Calculated properties

When Tl4V2O7 (P-3m1) is measured, the volume is 18.17 Å³/atom (293 K, diffraction). When Tl₄V₂O₇ (thallium vanadium oxide) in No. 164 is calculated with PBE+U, the volume is 20 Å³ per atom.
When ZnIn2O4 in Pnma (at 4.5 GPa) is calculated with GGA-PBEsol, the volume is 12 Å³ per atom.
We ran GGA-PBE on zincblende AlP (-1% isotropic strain within the (001) plane) and found that its volume is 21 Å³ per atom.
When LiFeS₂ (lithium iron sulfide) in No. 12 is calculated with PET-OMat-S (machine-learned potential), the volume is 14 Å³ per atom.
When ordered W₀.₂₅Mo₀.₇₅S₂ in No. 6 is calculated with PBE+D3(BJ), the volume is 17 Å³ per atom.
We ran MACE-MPA-0 (machine-learned potential) on MnNi₃Al₂ intermetallic in No. 139 (I4/mmm-type order, 56% pairs of dissimilar atoms) and found that its volume is 12 Å³ per atom.
We ran SevenNet-l3i5 (machine-learned potential) on Pt₆CoNiSi₈ (platinum cobalt nickel silicide) in No. 8 (+3% isotropic strain within the (001) plane) and found that its volume is 15 Å³ per atom.
We ran DFT-LDA on KLaTi₂O₆ (potassium lanthanum titanium oxide) in No. 123 (-3% [100] uniaxial strain) and found that its volume is 11 Å³ per atom.
When HfTaNi6 in P-6m2 is calculated with MACE-MPA-0 (machine-learned potential), the volume is 13 Å³ per atom.
We ran r²SCAN on WGeSi in No. 38 (+1% [010] uniaxial strain) and found that its volume is 14 Å³ per atom.
We ran GGA-PBE on CdPbSSe in No. 156 (+1% [112̄0] uniaxial strain) and found that its volume is 26 Å³ per atom.
We ran r²SCAN on BeS (beryllium sulfide) in No. 136 and found that its volume is 15 Å³ per atom.